Computed values

CoAu₂Ag (space group C2/m) by PET-OMat-S (machine-learned potential) -> compression modulus 119 GPa
PtPd3Si4 (space group P4mm) by PET-OMat-S (machine-learned potential) -> compression modulus 151 GPa
fcc cobalt by PBE -> compression modulus 211 GPa [experiment: bulk modulus = 182 GPa (300 K)]
spinel-type HgAl₂Se₄ by PBE -> compression modulus 62 GPa [experiment: HgAl2Se4 (defect chalcopyrite, I-4): bulk modulus = 66 GPa (second-order Birch-Murnaghan fit, high-pressure X-ray diffraction)]
Li₂AuGe (space group F-43m) by PBEsol -> compression modulus 72 GPa
FeCoB (space group Ima2) by MACE-MPA-0 (machine-learned potential) -> compression modulus 239 GPa
CsMgBi (space group P4/nmm) by r²SCAN -> compression modulus 17 GPa
ZrTiSiN (space group R3m) by PET-OMat-S (machine-learned potential) -> compression modulus 154 GPa
Cu3Au-type PdCu₃ by MACE-MPA-0 (machine-learned potential) -> compression modulus 142 GPa
Bi₃Te₂Se (space group P3m1) by GFN1-xTB (tight binding) -> compression modulus 64 GPa
W₂Co₃Ni₃ (space group Pmmm) by PET-OMat-S (machine-learned potential) -> compression modulus 248 GPa
GaInAlN₃ (space group P3m1) by PET-OMat-S (machine-learned potential) -> compression modulus 193 GPa